LDA run on WReS4 (#8) finished: density of states N(E) averaged over approximately E_F ± 0.2 eV = 0.425 states/eV per atom
HSE06@PBE run on In2GaAlP4 (Cm), (010) surface, 10.0 Å film finished: theoretical energy band gap = 2.08 eV [observed: bulk Al0.25Ga0.25In0.5P (alloy, F-43m): band gap 2.25 eV (disordered alloy, at direct-indirect crossover composition)]
PET-MAD-S 1.6 (machine-learned potential) run on PbSb2Te4 (#166), two-dimensional (2D) nanosheet, 1 layer (remark: doubtful: it includes the strain energy of another functional's geometry) finished: E_f = -0.23 eV atom⁻¹
PBE run on wurtzite SiGe (11-20) surface (#186), 7.9 Å film, hydrogen-capped finished: theoretical minimum direct energy gap = 2.062 eV
PBEsol run on EuB6 (Pm-3m), (110) surface, 5.8 Å film finished: surface energy γ = 3.10 J m⁻²
PBEsol run on Si2CGe (11-20) surface (#156), 5.2 Å film finished: average distance from each atom to its closest neighbor = 1.991 Å, slab thickness between the outermost nuclei = 4.410 Å, minimum atomic pair distance r_min = 1.792 Å
WC run on rocksalt zirconium monocarbide finished: density of states N(E) averaged over approximately E_F ± 0.4 eV = 0.165 states/eV per atom
HSE06 run on wurtzite InN (P63mc) finished: theoretical minimum direct energy gap = 0.728 eV [observed: band gap 0.7 eV (photoluminescence)]
optB88-vdW run on CoNi2S4 (#70), Al_Co, 1 in 4 finished: density of states N(E) averaged over approximately E_F ± 0.4 eV = 0.542 states/eV per atom
SevenNet-0 (machine-learned potential) run on NaBiSSe (Pmn21) finished: VRH shear modulus G = 12.26 GPa, Young's modulus E in the Hill approximation = 32.78 GPa, Poisson's ratio ν_H in the Hill approximation = 0.337, longitudinal wave velocity of the polycrystalline aggregate = 2.977 km s⁻¹, v_t (polycrystal) = 1.477 km s⁻¹, Debye temperature from elastic constants = 168.0 K
optB88-vdW run on WMoS2Se2 (P-6m2), neutral Mo vacancy, under -1.5% of biaxial strain in the (0001) plane (on the ordered crystal's own axes), 24-atom cell, from the pure elements (remark: doubtful: it includes the strain energy of another functional's geometry) finished: ΔE_f = 4.23 eV
PBEsol run on Ca2Pd2Ge (Fdd2), (100) surface, 7.4 Å film finished: average distance from each atom to its closest neighbor = 2.642 Å, slab thickness between the outermost nuclei = 6.519 Å, minimum atomic pair distance r_min = 2.428 Å